MgCdCu3Ga [P6_3mc]
functional: HSE
density of states within about 0.4 eV of the Fermi energy: 0.157 states/eV per atom

ordered NbSe1.5Te0.5 [P-6m2], neutral Te(Se) defect (site 1 of 3), supercell size: 36 atoms
functional: MGGAC
density of states within about 0.4 eV of the Fermi energy: 0.756 states/eV per atom

CoNiAgAl3 [I4/mmm]
functional: GGA-PBEsol
density of states within about 0.4 eV of the Fermi energy: 0.505 states/eV per atom
G_Hill: 58.64 GPa
modulus of elasticity (Hill average): 155.3 GPa
maximum phonon frequency at Γ (simulation cell): 359.8 1/cm
ΔH_mix relative to Co2AgAl3 (P4/mmm) and Ni2AgAl3 (P4/mmm): 14.76 meV atom⁻¹
Poisson's ratio νH in the Hill approximation: 0.324

TiTa2VC3 [R3m]
functional: r²SCAN
remark: doubtful: the average over energy may be far from the value at the Fermi level itself, and can even change the other way
density of states within about 0.4 eV of the Fermi energy: 0.527 states/eV per atom

Au4Ga3Sn3 [P3m1], Cd substituting for Ga (site 1 of 3), 16.7% Cd
functional: r2SCAN+SOC
density of states within about 0.4 eV of the Fermi energy: 0.329 states/eV per atom

C54-TiSi2, Be(Si) defect, site fraction 1/24
functional: HSE
density of states within about 0.4 eV of the Fermi energy: 0.315 states/eV per atom

AuIn2 [Fm-3m], Ge(Au) defect, site fraction 1/8
functional: r2SCAN+D3(BJ)-ATM
density of states within about 0.4 eV of the Fermi energy: 0.325 states/eV per atom

Pt2CuAl [P4/mmm], Ag(Al) defect, site fraction 1/8
functional: GGA-PBEsol
density of states within about 0.4 eV of the Fermi energy: 0.273 states/eV per atom

Y2Pd6B [Fm-3m]
functional: r²SCAN
density of states within about 0.4 eV of the Fermi energy: 0.401 states/eV per atom

MgAg3Ga3 [R-3], neutral Ag(Mg) defect, supercell size: 28 atoms
functional: BEEF-vdW
density of states within about 0.4 eV of the Fermi energy: 0.250 states/eV per atom

HfZr2Ti4N7 [R3m]
functional: rev-vdW-DF2
density of states within about 0.4 eV of the Fermi energy: 0.393 states/eV per atom

TaCrB4 [P6/mmm], Co substituting for Cr, 1 in 4
functional: MS-B86bl
density of states within about 0.4 eV of the Fermi energy: 0.297 states/eV per atom
spin polarization near the Fermi level: 9.43 %
total spin magnetic moment of the cell: 7.475 Bohr magnetons
maximum local spin moment: 2.184 Bohr magnetons

L10 CoPt
functional: GGA-PBEsol
density of states within about 0.4 eV of the Fermi energy: 1.170 states/eV per atom
spin polarization near the Fermi level: -53.51 %
maximum local spin moment: 1.845 Bohr magnetons
measured: ordered moment = 1.7 μB (for Co, on a powder)

Ca3InO [Pm-3m]
functional: HSE
density of states within about 0.4 eV of the Fermi energy: 0.444 states/eV per atom

La4SbSeS2 [Pmmm]
functional: GGA-PBEsol
density of states within about 0.4 eV of the Fermi energy: 0.531 states/eV per atom
ΔH_mix relative to La4SbSe3 (Pmmm) and La4SbS3 (Pmmm): 22.00 meV atom⁻¹

ordered W0.5Mo0.5O2 [C2/m], Sb(Mo) defect, site fraction 1/6
functional: r2SCAN-L
density of states within about 0.4 eV of the Fermi energy: 0.319 states/eV per atom

ScCo2 [P6_3/mmc]
functional: r2SCAN+rVV10
density of states within about 0.4 eV of the Fermi energy: 0.890 states/eV per atom
spin polarization near the Fermi level: -47.46 %
maximum local spin moment: 1.691 Bohr magnetons

MgAl2 [Fddd], Ge(Al) defect (next to 8 Al and 4 Mg), site fraction 1/16
functional: SG4
density of states within about 0.4 eV of the Fermi energy: 0.419 states/eV per atom

Co2PdNiTe6 [R3], neutral V(Te) defect (site 2 of 2), supercell size: 30 atoms
functional: GGA-PBEsol
density of states within about 0.4 eV of the Fermi energy: 0.726 states/eV per atom

SnPt3SSe7 [P3m1], neutral V(Pt) defect (site 3 of 3), supercell size: 48 atoms
functional: HSE06+D3(BJ)
density of states within about 0.4 eV of the Fermi energy: 0.224 states/eV per atom

TaW4Ge2Si8 [I4/mmm], Al(Si) defect (site 2 of 4), 6.25% Al doping
functional: AM05
density of states within about 0.4 eV of the Fermi energy: 0.213 states/eV per atom

TiRuIrSn [I-4m2], neutral Ru(Sn) defect, supercell size: 32 atoms
functional: HSE
density of states within about 0.4 eV of the Fermi energy: 0.221 states/eV per atom

Rh4InSe8 [F-43m], I substituting for Se (3-fold site), 12.5% I
functional: GGA-PBEsol
density of states within about 0.4 eV of the Fermi energy: 0.363 states/eV per atom

WRhPt14 [P4/mmm], neutral Rh(Pt) defect (site 5 of 5), supercell size: 32 atoms
functional: HSE
density of states within about 0.4 eV of the Fermi energy: 0.886 states/eV per atom

Sr2Al3Sn [R-3m], Tl(Al) defect, site fraction 1/12
functional: SCAN
density of states within about 0.4 eV of the Fermi energy: 0.398 states/eV per atom

Mo2Mn2CrFe [C2/m]
functional: HSE
density of states within about 0.4 eV of the Fermi energy: 0.822 states/eV per atom

ordered SnS0.75SeTe0.25 [Pm], neutral V(S) defect (site 3 of 3), supercell size: 24 atoms
functional: rVV10
density of states within about 0.4 eV of the Fermi energy: 0.247 states/eV per atom

RuCuZn2 [C2/m], neutral O interstitial, 36-atom cell
functional: AM05
density of states within about 0.4 eV of the Fermi energy: 0.555 states/eV per atom

UFe2B6 [Immm]
functional: TM
density of states within about 0.4 eV of the Fermi energy: 0.668 states/eV per atom
spin polarization near the Fermi level: 29.44 %
maximum local spin moment: 1.332 Bohr magnetons

Y2BiO2 [I4/mmm], In(Bi) defect, 11.1% In doping
functional: GGA-PBEsol
remark: doubtful
density of states within about 0.4 eV of the Fermi energy: 0.154 states/eV per atom

Ti3Ru2Sn3 [P-62m], neutral Sn-on-Ru antisite, 24-atom cell
functional: AM05
density of states within about 0.4 eV of the Fermi energy: 0.667 states/eV per atom

Sr2Cu3InGe4 [P-4m2], Ga substituting for In, 1 in 4
functional: HSE
density of states within about 0.4 eV of the Fermi energy: 0.269 states/eV per atom